Relaxed structures from a DFT study of Ni on Si's site in HfSiO4 (I41/amd)

They can include metastable forms and reference structures, such as a clean host or a free molecule. Learned potentials proposed many of the starting structures, and made any amorphous part.

A periodic cell (Hf42NiO168Si41, charge +1, atomic moments summing to 1 μB), relaxed in r2SCAN:
252
Lattice="-13.1625 0 5.9708 -6.5812 -13.1625 0 3.2906 3.2906 14.927" pbc="T T T"
O -4.514 -8.222 0.332
Si -3.29 -4.935 0.745
O -6.584 -12.722 1.024
O -6.585 -10.312 1.023
O -9.849 -12.725 1.835
O -3.296 -6.153 1.825
O -3.284 -3.719 1.826
Ni -6.583 -11.517 2.239
Si -6.58 -4.912 2.246
Hf -3.293 -1.648 2.241
O -7.791 -8.249 2.643
O -5.374 -8.25 2.643
O -1.207 -1.622 2.645
O -5.362 -1.636 2.656
O -11.969 -11.517 3.316
O -7.798 -4.928 3.321
O -5.363 -4.926 3.32
O -7.787 -11.517 3.455
O -5.379 -11.518 3.454
Hf -9.946 -11.516 3.733
Si -6.582 -8.239 3.737
Hf -9.872 -4.936 3.733
Hf -3.29 -4.934 3.734
Si -6.581 -1.643 3.734
O -9.876 -9.449 4.146
O -9.866 -7.016 4.14
O -3.299 -7.015 4.139
O -9.871 -2.863 4.147
O -3.282 -2.855 4.141
O -3.293 -0.422 4.147
O -13.169 -9.453 4.81
O -6.582 -9.448 4.827
O -13.165 -7.023 4.81
O -6.582 -7.013 4.804
O -6.582 -2.86 4.812
O -6.586 -0.426 4.813
O 0.001 -0.424 4.828
Hf -13.187 -11.522 5.233
Si -9.872 -8.229 5.225
Hf -13.163 -4.963 5.216
Hf -6.582 -4.934 5.225
Si -9.873 -1.645 5.224
Si -3.289 -1.642 5.226
Hf -6.581 -11.518 5.308
O -17.682 -11.517 5.622
O -15.251 -11.518 5.647
O -11.104 -11.517 5.635
O -8.667 -11.516 5.643
O -11.091 -4.943 5.637
O -8.657 -4.937 5.637
O -4.507 -4.932 5.634
O -2.075 -4.933 5.633
O -15.244 -8.237 6.308
O -11.091 -8.229 6.302
O -8.656 -8.228 6.304
O -4.509 -8.229 6.302
O -11.093 -1.65 6.304
O -8.661 -1.638 6.309
O -4.507 -1.644 6.302
O -2.072 -1.642 6.305
Si -16.477 -11.518 6.714
Si -9.888 -11.516 6.72
Hf -13.163 -8.236 6.716
Hf -6.583 -8.217 6.722
Si -9.874 -4.938 6.716
Si -3.291 -4.932 6.714
Hf -13.16 -1.722 6.718
Hf -6.58 -1.65 6.717
O -13.161 -10.306 7.13
O -13.165 -6.168 7.129
O -6.581 -6.15 7.126
O -13.162 -3.744 7.136
O -6.583 -3.719 7.129
O -6.58 0.426 7.131
O -6.579 -10.302 7.153
O 0.004 0.43 7.153
O -16.483 -10.309 7.806
O -9.877 -10.299 7.797
O -9.873 -6.153 7.797
O -3.291 -6.15 7.79
O -9.878 -3.719 7.795
O -3.29 -3.717 7.795
O -9.901 0.436 7.806
O -3.295 0.429 7.796
Si -13.142 -11.521 8.207
Hf -16.451 -8.223 8.209
Hf -9.874 -8.224 8.21
Hf -3.291 -8.223 8.198
Si -13.163 -4.962 8.217
Si -6.582 -4.935 8.209
Hf -9.867 -1.651 8.211
Hf -3.29 -1.645 8.21
Si 0.006 1.645 8.236
O -14.381 -8.237 8.624
O -11.948 -8.231 8.621
O -7.798 -8.225 8.621
O -5.366 -8.224 8.621
O -11.953 -1.623 8.615
O -7.798 -1.641 8.624
O -5.365 -1.645 8.62
O -1.213 -1.646 8.623
O -14.36 -11.519 9.287
O -11.935 -11.518 9.291
O -14.381 -4.947 9.29
O -11.946 -4.946 9.291
O -7.799 -4.934 9.287
O -5.366 -4.935 9.288
O -1.214 1.645 9.302
O 1.226 1.645 9.303
Hf -16.381 -11.518 9.705
Si -13.163 -8.231 9.703
Si -6.582 -8.225 9.702
Hf -9.871 -4.937 9.703
Hf -3.291 -4.929 9.696
Si -13.161 -1.633 9.709
Si -6.579 -1.644 9.703
Si 0.002 -1.646 9.705
Hf -3.283 1.648 9.706
O -16.45 -9.449 10.116
O -9.869 -9.441 10.116
O -9.873 -7.009 10.115
O -3.293 -7.005 10.101
O -9.878 -2.856 10.111
O -3.29 -2.857 10.114
O -9.867 -0.424 10.117
O -3.287 -0.425 10.114
O -13.161 -9.448 10.782
O -6.582 -9.442 10.783
O -13.164 -7.013 10.781
O -6.584 -7.009 10.782
O -13.161 -2.86 10.776
O -6.58 -2.859 10.783
O -6.577 -0.425 10.781
O 0.004 -0.429 10.785
Si -16.455 -8.228 11.193
Si -9.874 -8.224 11.195
Si -3.296 -8.225 11.166
Hf -13.162 -4.939 11.195
Hf -6.583 -4.933 11.193
Si -9.871 -1.644 11.197
Si -3.289 -1.64 11.193
Hf -6.557 1.645 11.206
Hf 0.005 1.645 11.205
O -17.656 -11.519 11.613
O -15.221 -11.519 11.605
O -11.088 -4.934 11.607
O -8.655 -4.933 11.606
O -4.508 -4.925 11.606
O -2.074 -4.926 11.606
O 2.079 1.636 11.613
O -4.496 1.651 11.611
O -2.066 1.651 11.613
O -15.238 -8.226 12.271
O -11.089 -8.225 12.275
O -8.658 -8.224 12.277
O -4.51 -8.226 12.251
O -11.087 -1.644 12.276
O -8.653 -1.645 12.274
O -4.504 -1.636 12.275
O -2.073 -1.638 12.275
Hf -13.162 -8.226 12.687
Hf -6.593 -8.224 12.682
Si -9.871 -4.934 12.686
Si -3.291 -4.917 12.683
Hf -13.161 -1.655 12.694
Hf -6.579 -1.645 12.688
Hf 0.001 -1.647 12.688
Si -9.853 1.643 12.69
Si -3.281 1.656 12.691
O -13.155 -10.302 13.102
O -6.575 -10.299 13.103
O -13.164 -6.152 13.098
O -6.579 -6.152 13.1
O -13.163 -3.722 13.098
O -6.58 -3.718 13.102
O -6.572 0.43 13.102
O 0.004 0.429 13.105
O -16.443 -10.302 13.764
O -9.866 -10.292 13.771
O -9.87 -6.15 13.767
O -3.292 -6.138 13.76
O -9.869 -3.719 13.767
O -3.29 -3.703 13.77
O -9.861 0.427 13.768
O -3.283 0.44 13.77
Hf -3.297 -8.226 14.096
Hf -9.875 -8.221 14.18
Si -13.163 -4.938 14.179
Si -6.58 -4.935 14.179
Hf -9.868 -1.649 14.181
Hf -3.289 -1.62 14.173
Si -6.575 1.646 14.183
Si 0.005 1.647 14.183
O -14.38 -8.227 14.588
O -11.947 -8.225 14.593
O -7.796 -8.225 14.6
O -5.362 -8.226 14.578
O -11.944 -1.648 14.595
O -7.793 -1.646 14.593
O -5.359 -1.641 14.595
O -1.217 -1.641 14.594
O -14.38 -4.935 15.259
O -11.947 -4.936 15.258
O -7.792 -4.942 15.264
O -5.359 -4.931 15.258
O -7.792 1.644 15.261
O -5.36 1.647 15.263
O 1.225 1.641 15.262
O -1.208 1.655 15.267
Si -13.166 -8.226 15.67
Si -6.57 -8.226 15.668
Hf -9.873 -4.934 15.669
Hf -3.291 -4.86 15.672
Si -6.577 -1.644 15.673
Hf -9.863 1.64 15.674
Hf -3.289 1.655 15.675
O -16.454 -9.447 16.072
O -9.88 -9.44 16.087
O -9.881 -7.007 16.086
O -9.868 -2.866 16.085
O -3.29 -2.839 16.091
O -9.869 -0.433 16.087
O -3.287 -0.414 16.087
O -13.166 -9.443 16.751
O -13.167 -7.011 16.751
O -6.559 -7.018 16.762
O -13.162 -2.862 16.755
O -6.574 -2.863 16.752
O -6.581 -0.43 16.756
Si -9.896 -8.223 17.16
Hf -13.162 -4.935 17.164
Hf -6.586 -4.932 17.165
Si -9.87 -1.651 17.165
Hf -6.576 1.644 17.166
O -11.09 -4.94 17.576
O -8.655 -4.947 17.58
O -8.651 1.636 17.58
O -4.505 1.649 17.58
O -15.244 -8.226 18.222
O -11.101 -8.226 18.249
O -11.085 -1.653 18.246
O -8.655 -1.655 18.246
Hf -13.167 -8.227 18.651
Si -9.875 -4.948 18.655
Si -9.867 1.626 18.659
O -13.168 -6.155 19.071
O -13.162 -3.72 19.073
O -6.586 2.863 19.072
O -9.868 0.412 19.743
O -9.869 2.849 19.734
Si -13.166 -4.938 20.15
O -11.943 -1.649 20.566

A periodic cell (Hf16NiO64Si15, charge +2), relaxed in HSE06:
96
Lattice="6.5812 -6.5812 5.9708 6.5812 6.5812 5.9708 -6.5812 -6.5812 5.9708" pbc="T T T"
O -1.202 -1.626 2.646
O 1.205 -1.632 2.648
Si 0.001 -1.634 3.74
Hf 3.396 1.646 3.717
O 3.291 -2.856 4.144
O 3.295 -0.426 4.148
O -0.001 -2.849 4.81
O -0.004 -0.411 4.807
Hf 0.001 -4.937 5.225
Si 3.293 -1.644 5.224
O -4.526 -4.933 5.644
O -2.087 -4.934 5.64
O 2.088 -4.937 5.64
O 4.527 -4.94 5.643
O 2.084 1.645 5.609
O 4.515 1.644 5.637
O 2.081 -1.645 6.305
O 4.511 -1.642 6.301
Si -3.302 -4.937 6.71
Si 3.302 -4.936 6.71
Hf 0 -1.658 6.718
Hf 6.582 -1.541 6.733
Si 3.295 1.645 6.708
Hf 6.58 4.831 6.732
O 0 -6.149 7.127
O 6.606 -6.143 7.076
O 0.001 -3.724 7.127
O 6.553 -3.728 7.077
O 6.582 0.454 7.136
O 6.582 2.836 7.137
O -3.302 -6.141 7.801
O 3.31 -6.139 7.804
O -3.312 -3.735 7.804
O 3.305 -3.732 7.801
O 3.287 0.435 7.785
O 3.288 2.855 7.784
Hf -3.285 -8.232 8.21
Hf 3.287 -8.231 8.209
Si 0.001 -4.936 8.186
Ni 6.582 -4.935 8.21
Hf 3.286 -1.641 8.211
Si 6.582 1.645 8.235
O -1.209 -8.231 8.635
O 1.21 -8.23 8.636
O 5.377 -1.658 8.619
O 7.784 -1.666 8.615
O -1.21 -1.643 8.636
O 1.21 -1.641 8.636
O 7.79 -4.972 9.343
O -1.191 -4.936 9.284
O 1.192 -4.936 9.284
O 5.374 -4.913 9.343
O 5.369 1.645 9.294
O 7.794 1.645 9.294
Si 0 -8.223 9.712
Hf 3.186 -4.937 9.686
Si 6.581 -1.657 9.71
Si 0 -1.65 9.712
Hf 3.303 1.646 9.702
Hf 9.86 1.643 9.703
O 3.292 -9.435 10.113
O 3.289 -7.007 10.119
O 3.287 -2.866 10.119
O 9.874 -2.867 10.12
O 3.29 -0.435 10.116
O 9.871 -0.437 10.114
O 0 -9.433 10.811
O 0 -7.003 10.784
O 0.001 -2.869 10.784
O 6.586 -2.882 10.775
O 0.001 -0.438 10.811
O 6.583 -0.443 10.78
Hf 0 -11.517 11.093
Si 3.289 -8.225 11.195
Hf 0 -4.936 11.195
Si 3.289 -1.648 11.196
Si 9.875 -1.648 11.196
Hf 6.582 -4.936 11.298
O 2.067 -4.936 11.607
O 4.498 -4.937 11.579
O 2.071 -8.225 12.272
O 4.499 -8.229 12.278
O 2.071 -1.65 12.272
O 4.502 -1.647 12.275
O 8.664 -1.644 12.277
O 11.093 -1.648 12.271
Si 3.287 -4.936 12.679
Hf 6.583 -1.633 12.687
O 6.581 -6.147 13.111
O 6.582 -3.725 13.111
O 3.294 -6.146 13.754
O 3.295 -3.727 13.756
Hf 3.295 -8.223 14.183
Si 6.582 -4.936 14.181
O 5.37 -4.937 15.25
O 7.793 -4.935 15.251

A periodic cell (Hf16NiO64Si15, charge +1, net moment 1 μB), relaxed in HSE06 with forces of up to 0.15 eV/Å left:
96
Lattice="6.5812 -6.5812 5.9708 6.5812 6.5812 5.9708 -6.5812 -6.5812 5.9708" pbc="T T T"
O -1.204 -1.62 2.646
O 1.205 -1.62 2.646
Si 0 -1.632 3.737
Hf 3.354 1.645 3.729
O 3.288 -2.853 4.143
O 3.295 -0.426 4.151
O 0 -2.856 4.801
O 0 -0.428 4.824
Hf 0.001 -4.937 5.225
Si 3.293 -1.644 5.225
O -4.508 -4.936 5.626
O -2.08 -4.936 5.648
O 2.081 -4.937 5.649
O 4.509 -4.937 5.626
O 2.092 1.645 5.638
O 4.515 1.644 5.64
O 2.083 -1.648 6.306
O 4.511 -1.642 6.298
Si -3.304 -4.937 6.712
Si 3.304 -4.937 6.713
Hf 0.001 -1.655 6.713
Hf 6.581 -1.583 6.721
Si 3.3 1.645 6.72
Hf 6.581 4.873 6.721
O 6.582 -6.121 7.022
O 6.58 -3.751 7.022
O 0 -6.149 7.127
O 0.001 -3.724 7.127
O 6.582 0.443 7.136
O 6.581 2.847 7.137
O -3.316 -6.141 7.803
O 3.317 -6.141 7.803
O -3.317 -3.732 7.803
O 3.317 -3.732 7.803
O 3.302 0.432 7.795
O 3.303 2.857 7.795
Hf -3.29 -8.227 8.211
Hf 3.291 -8.227 8.209
Si 0.001 -4.936 8.194
Ni 6.582 -4.936 8.21
Hf 3.291 -1.646 8.21
Si 6.582 1.645 8.226
O -1.212 -8.216 8.625
O 1.213 -8.216 8.626
O -1.212 -1.657 8.626
O 1.213 -1.657 8.626
O 5.377 -1.671 8.617
O 7.786 -1.672 8.616
O -1.202 -4.936 9.283
O 1.203 -4.937 9.284
O 5.37 1.645 9.293
O 7.794 1.645 9.293
O 5.397 -4.937 9.398
O 7.767 -4.939 9.398
Si 0 -8.218 9.7
Hf 3.229 -4.936 9.698
Si 0 -1.655 9.7
Si 6.582 -1.659 9.708
Hf 3.3 1.645 9.707
Hf 9.863 1.645 9.709
O 3.294 -9.434 10.114
O 3.287 -7.007 10.122
O 3.287 -2.865 10.121
O 9.876 -2.866 10.122
O 3.294 -0.438 10.114
O 9.869 -0.438 10.114
O 0 -9.426 10.782
O 0 -7.003 10.78
O 0.001 -2.87 10.78
O 6.582 -2.864 10.794
O 0.001 -0.446 10.782
O 6.582 -0.436 10.772
Hf 0 -11.518 11.121
Si 3.289 -8.225 11.196
Hf 0 -4.936 11.195
Si 3.289 -1.648 11.196
Si 9.874 -1.648 11.195
Hf 6.582 -4.937 11.27
O 2.067 -4.936 11.611
O 4.49 -4.936 11.609
O 2.071 -8.223 12.269
O 4.498 -8.23 12.277
O 2.071 -1.65 12.27
O 4.499 -1.643 12.277
O 8.665 -1.643 12.277
O 11.092 -1.649 12.269
Si 3.282 -4.936 12.691
Hf 6.582 -1.637 12.683
O 6.581 -6.15 13.114
O 6.582 -3.722 13.114
O 3.279 -6.149 13.766
O 3.279 -3.724 13.766
Hf 3.291 -8.227 14.182
Si 6.582 -4.936 14.181
O 5.368 -4.936 15.248
O 7.795 -4.936 15.248

A periodic cell (Hf16NiO64Si15, net moment 2 μB), relaxed in HSE06 with forces of up to 0.11 eV/Å left:
96
Lattice="6.5812 -6.5812 5.9708 6.5812 6.5812 5.9708 -6.5812 -6.5812 5.9708" pbc="T T T"
O -1.196 -1.602 2.637
O 1.221 -1.643 2.666
Si 0.001 -1.636 3.734
Hf 3.306 1.629 3.74
O 3.312 -0.441 4.145
O 3.298 -2.866 4.156
O -0.007 -2.862 4.798
O -0.042 -0.444 4.832
Hf -0.001 -4.936 5.224
Si 3.289 -1.648 5.225
O 4.493 -4.979 5.616
O -4.492 -4.894 5.617
O 4.513 1.641 5.644
O -2.075 -4.93 5.652
O 2.076 -4.944 5.651
O 2.091 1.649 5.667
O 2.071 -1.639 6.294
O 4.496 -1.625 6.305
Si -3.3 -4.938 6.716
Si 3.301 -4.935 6.715
Hf -0.01 -1.651 6.71
Hf 6.568 -1.631 6.708
Si 3.306 1.649 6.73
Hf 6.598 4.921 6.709
O 6.747 -6.154 6.999
O 6.416 -3.718 7
O 0.003 -6.148 7.128
O -0.002 -3.725 7.128
O 6.578 0.434 7.138
O 6.585 2.856 7.137
O -3.293 -6.157 7.784
O 3.334 -6.133 7.812
O -3.334 -3.74 7.813
O 3.294 -3.716 7.784
O 3.301 0.437 7.806
O 3.315 2.867 7.799
Hf -3.287 -8.231 8.209
Hf 3.302 -8.217 8.213
Si 0 -4.936 8.203
Ni 6.582 -4.936 8.21
Hf 3.288 -1.642 8.211
Si 6.582 1.645 8.217
O -1.208 -8.216 8.614
O 1.222 -8.203 8.621
O -1.221 -1.67 8.621
O 1.208 -1.657 8.614
O 7.778 -1.69 8.608
O 5.361 -1.648 8.636
O -1.21 -4.939 9.283
O 1.211 -4.933 9.283
O 5.37 1.647 9.291
O 7.793 1.642 9.292
O 7.8 -5.102 9.421
O 5.364 -4.771 9.42
Si 0.004 -8.212 9.69
Hf 3.276 -4.922 9.714
Si -0.003 -1.661 9.69
Si 6.58 -1.656 9.705
Hf 9.866 1.636 9.707
Hf 3.297 1.655 9.71
O 3.305 -9.424 10.107
O 3.296 -7.001 10.128
O 3.27 -2.85 10.115
O 9.868 -2.871 10.127
O 3.285 -0.425 10.126
O 9.858 -0.449 10.107
O 0.004 -9.428 10.753
O -0.004 -7.005 10.775
O 0.004 -2.868 10.776
O 6.625 -2.848 10.803
O -0.004 -0.445 10.753
O 6.589 -0.43 10.769
Hf 0.001 -11.517 11.162
Si 3.286 -8.222 11.195
Hf 0.001 -4.937 11.196
Hf 6.581 -4.937 11.23
Si 9.877 -1.651 11.196
Si 3.293 -1.643 11.195
O 2.069 -4.932 11.616
O 4.492 -4.94 11.639
O 2.065 -8.232 12.263
O 4.488 -8.241 12.284
O 2.087 -1.667 12.275
O 4.511 -1.652 12.264
O 8.676 -1.631 12.285
O 11.097 -1.641 12.264
Si 3.276 -4.94 12.701
Hf 6.59 -1.641 12.683
O 6.578 -6.155 13.115
O 6.586 -3.718 13.115
O 3.267 -6.159 13.77
O 3.28 -3.728 13.776
Hf 3.28 -8.237 14.178
Si 6.582 -4.936 14.181
O 5.363 -4.94 15.247
O 7.8 -4.932 15.247

A periodic cell (Hf16NiO64Si15, charge -1, net moment 3 μB), relaxed in HSE06:
96
Lattice="6.5812 -6.5812 5.9708 6.5812 6.5812 5.9708 -6.5812 -6.5812 5.9708" pbc="T T T"
O -1.213 -1.628 2.655
O 1.214 -1.628 2.656
Si 0 -1.638 3.727
Hf 3.276 1.644 3.767
O 3.29 -2.856 4.151
O 3.305 -0.437 4.151
O 0 -2.863 4.795
O 0 -0.451 4.83
Hf 0 -4.936 5.223
Si 3.292 -1.645 5.225
O -4.485 -4.936 5.62
O 4.485 -4.937 5.619
O -2.073 -4.936 5.655
O 2.074 -4.937 5.654
O 2.091 1.644 5.712
O 4.516 1.645 5.657
O 2.081 -1.647 6.299
O 4.5 -1.632 6.299
Si -3.298 -4.936 6.723
Si 3.298 -4.936 6.722
Hf 6.582 -1.66 6.682
Hf 0 -1.647 6.705
Si 3.316 1.645 6.748
Hf 6.583 4.95 6.683
O 6.582 -6.211 6.963
O 6.581 -3.662 6.963
O 0 -6.146 7.124
O 0.001 -3.727 7.125
O 6.582 0.432 7.141
O 6.581 2.858 7.14
O -3.308 -6.151 7.794
O 3.309 -6.15 7.795
O -3.308 -3.723 7.795
O 3.309 -3.723 7.794
O 3.322 0.428 7.817
O 3.322 2.862 7.816
Hf -3.299 -8.219 8.21
Hf 3.3 -8.219 8.212
Si 0 -4.936 8.208
Ni 6.582 -4.936 8.21
Hf 3.3 -1.654 8.211
Si 6.582 1.645 8.213
O -1.217 -8.196 8.603
O 1.218 -8.196 8.603
O -1.217 -1.677 8.604
O 1.217 -1.677 8.603
O 5.368 -1.664 8.627
O 7.795 -1.664 8.626
O -1.212 -4.936 9.28
O 1.213 -4.936 9.28
O 5.372 1.645 9.295
O 7.791 1.645 9.296
O 5.307 -4.936 9.457
O 7.856 -4.937 9.457
Si 0 -8.202 9.672
Hf 3.306 -4.937 9.74
Si 0.001 -1.671 9.672
Si 6.581 -1.653 9.698
Hf 3.293 1.645 9.715
Hf 9.87 1.645 9.713
O 3.293 -9.437 10.121
O 3.278 -7.017 10.122
O 3.277 -2.855 10.121
O 9.885 -2.855 10.122
O 3.292 -0.435 10.121
O 9.87 -0.436 10.12
O -0.001 -9.427 10.708
O 0.001 -0.446 10.708
O 0 -7.002 10.763
O 0 -2.871 10.763
O 6.583 -2.841 10.801
O 6.582 -0.428 10.766
Hf 0.001 -11.517 11.193
Si 3.29 -8.226 11.195
Hf 0.001 -4.937 11.197
Hf 6.581 -4.937 11.198
Si 3.29 -1.647 11.195
Si 9.873 -1.646 11.196
O 2.065 -4.936 11.628
O 4.491 -4.936 11.684
O 2.081 -8.214 12.268
O 4.501 -8.229 12.27
O 2.082 -1.66 12.269
O 11.082 -1.659 12.269
O 4.502 -1.644 12.269
O 8.662 -1.643 12.271
Si 3.266 -4.936 12.719
Hf 6.581 -1.644 12.676
O 6.582 -6.159 13.119
O 6.582 -3.714 13.119
O 3.26 -6.154 13.787
O 3.26 -3.719 13.788
Hf 3.282 -8.235 14.179
Si 6.582 -4.936 14.181
O 5.359 -4.937 15.244
O 7.805 -4.936 15.243

A periodic cell (Hf16NiO64Si15, charge -2, net moment 2 μB), relaxed in HSE06:
96
Lattice="6.5812 -6.5812 5.9708 6.5812 6.5812 5.9708 -6.5812 -6.5812 5.9708" pbc="T T T"
O -1.21 -1.607 2.651
O 1.219 -1.626 2.656
Si 0.003 -1.631 3.72
Hf 3.217 1.648 3.78
O 3.304 -0.437 4.15
O 3.293 -2.855 4.155
O 0 -2.86 4.786
O -0.002 -0.453 4.832
Hf 0.003 -4.935 5.226
Si 3.295 -1.642 5.224
O -4.461 -4.929 5.593
O 4.485 -4.939 5.619
O -2.066 -4.935 5.663
O 2.076 -4.937 5.663
O 4.519 1.644 5.664
O 2.094 1.644 5.753
O 2.082 -1.643 6.294
O 4.5 -1.633 6.3
Hf 6.588 4.969 6.646
Si -3.303 -4.934 6.723
Si 3.306 -4.934 6.73
Hf 6.585 -1.719 6.669
Hf 0.001 -1.644 6.699
Si 3.329 1.645 6.762
O 6.654 -6.242 6.861
O 6.614 -3.669 6.908
O 0.001 -6.143 7.12
O 0 -3.727 7.117
O 6.581 0.42 7.147
O 6.581 2.853 7.144
O -3.324 -6.152 7.788
O 3.329 -6.147 7.799
O -3.316 -3.719 7.789
O 3.311 -3.717 7.794
O 3.34 0.426 7.827
O 3.341 2.867 7.825
Hf -3.302 -8.214 8.211
Hf 3.306 -8.212 8.209
Ni 6.506 -5.007 8.21
Si -0.008 -4.934 8.21
Hf 3.304 -1.659 8.209
Si 6.584 1.637 8.21
O -1.218 -8.178 8.593
O 1.223 -8.177 8.595
O -1.222 -1.706 8.583
O 1.221 -1.703 8.585
O 5.366 -1.68 8.632
O 7.799 -1.671 8.63
O -1.225 -4.938 9.272
O 1.208 -4.937 9.276
O 5.376 1.646 9.3
O 7.79 1.645 9.304
O 7.847 -4.908 9.511
O 5.274 -4.867 9.561
Si -0.002 -1.695 9.647
Si 0.001 -8.188 9.659
Si 6.584 -1.658 9.696
Hf 3.296 1.647 9.715
Hf 9.875 1.645 9.724
Hf 3.323 -4.93 9.773
O 3.3 -9.431 10.118
O 3.277 -7.016 10.124
O 9.889 -2.851 10.124
O 3.265 -2.848 10.124
O 3.297 -0.434 10.122
O 9.873 -0.435 10.125
O -0.006 -0.456 10.643
O 0 -9.424 10.666
O 0 -6.999 10.757
O 0 -2.884 10.75
O 6.59 -2.818 10.826
O 6.583 -0.422 10.757
Hf 0.016 -11.52 11.201
Si 3.292 -8.223 11.195
Hf -0.011 -4.946 11.194
Hf 6.579 -4.921 11.189
Si 3.293 -1.644 11.196
Si 9.876 -1.645 11.196
O 2.053 -4.937 11.641
O 4.48 -4.943 11.748
O 2.086 -8.209 12.267
O 4.502 -8.226 12.266
O 2.089 -1.672 12.267
O 11.083 -1.659 12.267
O 4.503 -1.64 12.268
O 8.667 -1.637 12.272
Si 3.241 -4.938 12.745
Hf 6.585 -1.64 12.676
O 6.584 -6.168 13.129
O 6.584 -3.703 13.131
O 3.231 -6.158 13.809
O 3.233 -3.717 13.808
Hf 3.277 -8.241 14.182
Si 6.581 -4.937 14.181
O 5.35 -4.934 15.232
O 7.815 -4.934 15.231

A periodic cell (Hf16NiO64Si15, charge -3, net moment 1 μB), relaxed in HSE06 with forces of up to 0.12 eV/Å left:
96
Lattice="6.5812 -6.5812 5.9708 6.5812 6.5812 5.9708 -6.5812 -6.5812 5.9708" pbc="T T T"
O -1.203 -1.613 2.639
O 1.238 -1.643 2.682
Si 0.001 -1.627 3.716
Hf 3.219 1.632 3.799
O 3.341 -0.456 4.141
O 3.306 -2.871 4.171
O -0.006 -2.863 4.783
O -0.063 -0.47 4.845
Hf 0.002 -4.936 5.225
Si 3.292 -1.645 5.225
O 4.467 -4.999 5.605
O -4.461 -4.87 5.601
O -2.069 -4.93 5.667
O 2.073 -4.943 5.667
O 4.53 1.643 5.678
O 2.101 1.684 5.785
O 2.066 -1.631 6.277
O 4.481 -1.596 6.308
Hf 6.597 4.999 6.647
Si -3.307 -4.937 6.731
Si 3.309 -4.935 6.733
Hf 6.568 -1.718 6.651
Hf -0.011 -1.639 6.699
Si 3.341 1.657 6.775
O 6.792 -6.262 6.851
O 6.398 -3.619 6.862
O 0.003 -6.144 7.116
O -0.001 -3.728 7.115
O 6.573 0.429 7.148
O 6.591 2.858 7.148
O -3.295 -6.174 7.766
O 3.324 -6.14 7.811
O -3.324 -3.732 7.809
O 3.293 -3.698 7.767
O 3.337 0.435 7.839
O 3.363 2.879 7.838
Hf -3.297 -8.221 8.21
Hf 3.316 -8.201 8.209
Ni 6.551 -4.967 8.21
Si -0.001 -4.936 8.21
Hf 3.297 -1.652 8.21
Si 6.582 1.644 8.21
O -1.21 -8.181 8.581
O 1.234 -8.155 8.583
O -1.234 -1.721 8.581
O 1.21 -1.692 8.581
O 7.786 -1.679 8.611
O 5.344 -1.65 8.654
O -1.215 -4.946 9.272
O 1.214 -4.927 9.273
O 5.375 1.648 9.305
O 7.79 1.644 9.305
Si 0.012 -8.177 9.646
O 7.899 -5.12 9.558
O 5.256 -4.726 9.569
Si -0.013 -1.697 9.644
Si 6.581 -1.662 9.689
Hf 9.879 1.633 9.723
Hf 3.286 1.657 9.72
Hf 3.355 -4.921 9.772
O 3.308 -9.423 10.113
O 3.291 -7.015 10.128
O 9.873 -2.857 10.129
O 3.236 -2.834 10.112
O 3.277 -0.419 10.143
O 9.857 -0.448 10.114
O 0.04 -9.417 10.636
O -0.042 -0.457 10.633
O -0.001 -6.988 10.743
O 0.002 -2.885 10.743
O 6.648 -2.817 10.819
O 6.588 -0.425 10.753
Hf 6.582 -4.934 11.132
Si 3.289 -8.224 11.195
Hf -0.002 -4.938 11.195
Si 3.291 -1.646 11.196
Si 9.875 -1.648 11.196
Hf 0.003 -11.518 11.259
O 2.052 -4.935 11.648
O 4.48 -4.979 11.758
O 4.518 -1.66 12.248
O 2.08 -8.226 12.263
O 4.488 -8.242 12.277
O 2.103 -1.701 12.279
O 8.676 -1.629 12.278
O 11.084 -1.646 12.263
Si 3.24 -4.949 12.747
Hf 6.595 -1.651 12.67
O 6.582 -6.173 13.133
O 6.582 -3.7 13.133
O 3.216 -6.17 13.81
O 3.245 -3.727 13.811
Hf 3.266 -8.253 14.182
Si 6.582 -4.936 14.181
O 5.345 -4.935 15.228
O 7.818 -4.936 15.229
